Calculated properties

Within evGW@r2SCAN, monoclinic CaN<sub>2</sub>Cl<sub>2</sub> (C2/m, No. 12) is found to have a computed VBM–CBM gap of 11.09 eV.
orthorhombic BaCu<sub>2</sub>HfS<sub>4</sub> (I222, No. 23) (+2.4% uniaxial strain parallel to [100]) was studied in DFT (r2SCAN), where its computed VBM–CBM gap equals 1.56 eV.
tetragonal Pb<sub>5</sub>C<sub>4</sub>Ge (I-4m2, No. 119) (biaxially strained by -0.5% in the (001) plane) was studied in DFT-PBEsol, where its computed VBM–CBM gap equals 0.00 eV.
monoclinic KHBr<sub>2</sub> (C2/c, No. 15) was studied in DD-RSH-CAM, where its computed VBM–CBM gap equals 7.63 eV.
Within LDA (VWN), tetragonal SnBiO<sub>2</sub>Cl (I4mm, No. 107) (using the SnBiO<sub>2</sub>Br cell parameters) is found to have a computed VBM–CBM gap of 1.62 eV.
MgHg3RhNi (C2/m) was studied in optB88-vdW, where its computed VBM–CBM gap equals 0.00 eV.
tetragonal La<sub>3</sub>RuZn<sub>2</sub> (P4/mmm, No. 123) (biaxially strained by -2.4% in the (001) plane) was studied in DFT-PBEsol, where its computed VBM–CBM gap equals 0.00 eV.
Within DFT (LDA), tetragonal Na<sub>2</sub>Bi<sub>2</sub>O<sub>2</sub>SSe (P4mm, No. 99) (+0.75% uniaxial strain parallel to [001]) is found to have a computed VBM–CBM gap of 0.88 eV.
Within DFT-PBEsol, monoclinic Ag<sub>2</sub>CdSiSSe<sub>3</sub> (Cm, No. 8) (biaxially strained by +2% in the (001) plane) is found to have a computed VBM–CBM gap of 0.37 eV.
tetragonal ScZrAu<sub>6</sub> (P4/mmm, No. 123) was studied in WC, where its computed VBM–CBM gap equals 0.00 eV.
In experiments on unstrained Al4SiC4 (hexagonal wurtzite-type Al4SiC4, P63mc), the band gap is 2.5 eV (phase modulated spectroscopic ellipsometry). hexagonal Al<sub>4</sub>SiC<sub>4</sub> (biaxially strained by +0.75% in the (0001) plane) was studied in hybrid DFT (HSE06), where its computed VBM–CBM gap equals 1.94 eV.
NaGaSSe (I212121) was studied in r2SCAN+SOC, where its computed VBM–CBM gap equals 2.80 eV.